| compound | space group | case | functional | remark | highest zone-center phonon frequency [cm-1] | measured |
|---|---|---|---|---|---|---|
| Ba6ZrTe3Se5 | Fmm2 | - | DFT-r2SCAN | without LO-TO splitting | 170 | - |
| CuNbO<sub>3</sub> | C2/m | (100) in-plane biaxial strain of -3% | DFT-PBEsol | without LO-TO splitting | 867 | - |
| InTaO<sub>4</sub> | Cmmm | - | DFT-r2SCAN | without LO-TO splitting | 812 | InTaO4 (P2/c): highest zone-centre phonon = 829 cm⁻¹ (powder, Raman scattering) |
| SnGeSi | Imm2 | - | DFT-r2SCAN | without LO-TO splitting | 420 | - |
| In<sub>3</sub>Al<sub>2</sub>AsSb<sub>4</sub> | R3m | at a pressure of 1.5 GPa | DFT-PBEsol | without LO-TO splitting | 355 | - |
| Ti<sub>2</sub>PtS<sub>2</sub>Se<sub>4</sub> | P3m1 | - | rVV10 | without LO-TO splitting | 317 | - |
| Sn<sub>7</sub>Ge<sub>9</sub> | P3m1 | - | DFT-HSE06 | without LO-TO splitting | 267 | - |
| MgZnHg<sub>2</sub>S<sub>4</sub> | Cm | - | SevenNet-l3i5 (machine-learned potential) | without LO-TO splitting | 316 | - |
| zinc-blende GaSb | F-43m | at a pressure of 3 GPa | PET-OMAD-S (machine-learned potential) | without LO-TO splitting | 230 | GaSb (F-43m): highest zone-centre phonon = 226 cm⁻¹ (by Raman scattering, on a bulk sample) |
| smithsonite (ZnCO<sub>3</sub>) | - | at a pressure of 4.5 GPa | DFT-PBEsol | without LO-TO splitting | 1423 | ZnCO3 (R-3c) at ambient pressure: highest zone-centre phonon = 1408 cm⁻¹ (powder, Raman) |
| AuIn<sub>3</sub>As<sub>2</sub>Te<sub>2</sub> | P-4m2 | at a pressure of 6 GPa | PBEsol+D4 | without LO-TO splitting | 244 | - |
| Pt<sub>3</sub>Au<sub>2</sub> | R-3m | +3% [11-20]/[0001] shear strain | EAM (force field) | without LO-TO splitting | 153 | - |